DFT results

F₁₅PrZr₃ (space group R3m) was studied in PBE, where its formation energy equals -3.8 eV atom⁻¹.
Within PBE, Fe₂O₁₃Ta₂Ti₃ (space group Pm) is found to have an atomic volume of 12 Å³ per atom.
CaIrSn₃ (space group I4mm) was studied in PBE, where its atomic volume equals 26 Å³ per atom.
Cl₆K₂Ni (space group Fm3̄m) was studied in PBE, where its net spin moment equals 0.0 Bohr magnetons per atom.
Within r2SCAN+rVV10, CmPS (space group Pnma) is found to have a ρ of 8.42 g/cm^3, an energy above the convex hull of competing phases of 24 meV atom⁻¹, an atomization energy per atom of 5.29 eV atom⁻¹ and a DOS at the Fermi level of 0.00 per eV per atom.
Within vdW-DF3-opt2, Au₂HgHoPt₄ (space group I4/mmm) is found to have a ρ of 18.50 g/cm^3 and a DOS at the Fermi level of 0.294 per eV per atom.
Within PBE, L12 Pd₃Sn is found to have an atomic volume of 16 Å³ per atom. In the lab, it shows a volume of 15.61 Å³/atom (diffraction).
Within HSE06, PaRb₂Se₆Ta (space group P6₃mc) is found to have a computed minimum direct energy gap of 0.38 eV and a computed band gap with SOC of 0.35 eV.
La₂N₃U (space group Immm) was studied in r2SCAN, where its modulus of rigidity equals 72.4 GPa and its Young's modulus equals 183 GPa.
O₄TiW (space group I4₁md) was studied in r2SCAN+U, where its net spin moment equals 0.3 Bohr magnetons per atom.
Li2AuBi (space group P63/mmc) was studied in r2SCAN, where its atomic volume equals 22 Å³ per atom. As measured, Li2AuBi (F-43m) has a volume of 18.38 Å³/atom (diffraction).
Within PBE, Fe3Co8Ga (space group Immm) is found to have a ρ of 8.57 g/cm^3, an energy above the convex hull of competing phases of 51 meV atom⁻¹, an atomization energy per atom of 4.84 eV atom⁻¹ and a DOS at the Fermi level of 1.09 per eV per atom.
LiBaInSb2 (space group I-4m2) was studied in r2SCAN, where its atomic volume equals 30 Å³ per atom.
Within HSE06, barium antimonate (space group P3̄1m) is found to have a computed minimum direct energy gap of 4.90 eV.
Within r2SCAN, Al₂Gd (space group P6₃/mmc) (remark: the magnetic order is undecided) is found to have a net spin moment of 0.0 Bohr magnetons per atom. As measured, Al2Gd (Fd-3m) has a saturation moment per atom of 2.37 μB.
SSe₂Zr (space group P2₁/m) was studied in HSE06, where its formation energy equals -1.3 eV atom⁻¹.